Q: What does HSE06 hybrid DFT give for RuPSe (space group P21/c) (+1.5% biaxial strain in the (001) plane)?
A: The volume per atom is 16 Å3/atom.

Task: estimate the DFT (PBEsol) result for orthorhombic NiOZr3 (space group Cmcm) (+1.5% (010) biaxial strain).
Answer: volume per atom 16 Å3/atom

Q: What does r2SCAN meta-GGA give for cubic HfIrMoZr (space group F-43m)?
A: The volume per atom is 18 Å3/atom.

Task: estimate the PET-OMat-S (machine-learned potential) result for tetragonal Ni2PdPtSi2 (space group P4mm).
Answer: volume per atom 13 Å3/atom

Q: What does r2SCAN meta-GGA give for Ta3Mo3Pt2 (space group R32)?
A: The volume per atom is 16 Å3/atom.

Q: What does r2SCAN meta-GGA give for rhombohedral Pb3S3SeSn (space group R3m)?
A: The volume per atom is 27 Å3/atom.

Task: estimate the r2SCAN+D3(BJ)+SOC result for tetragonal AlCaZn3 (space group I4mm) (at 2 GPa).
Answer: volume per atom 18 Å3/atom

Task: estimate the r2SCAN+SOC result for cubic GePtS (space group P213).
Answer: volume per atom 17 Å3/atom

Q: What does vdW-DF-cx give for ε1-tricopper germanide?
A: The volume per atom is 13 Å3/atom.

Q: What does DFT (PBEsol) give for Cs3K3Br2ClI3 (space group Cm)?
A: The volume per atom is 44 Å3/atom.

Task: estimate the DFT (PBEsol) result for Cd3HgSn4S4 (space group Cm) (+2% uniaxial strain along [001]).
Answer: volume per atom 24 Å3/atom

Q: What does HISS give for monoclinic Mg2MoO8Sc2W (space group C2/m) (at 15 GPa) (remark: not the ground state)?
A: The volume per atom is 11 Å3/atom.

Task: estimate the DFT (PBEsol) result for tetragonal Al4Pt (space group I4/mmm).
Answer: volume per atom 15 Å3/atom

Task: estimate the r2SCAN meta-GGA result for CsZn4P3 (space group R-3m).
Answer: volume per atom 21 Å3/atom
Experimentally, CsZn4P3 (P4/mmm) has a volume of 21.56 Å³/atom (200 K, diffraction).

Task: estimate the mBEEF result for MgHfZnGa (space group Pmmm).
Answer: volume per atom 17 Å3/atom

Task: estimate the r2SCAN meta-GGA result for CrC (space group Fm-3m) (-1.6% biaxial strain in the (110) plane).
Answer: volume per atom 9 Å3/atom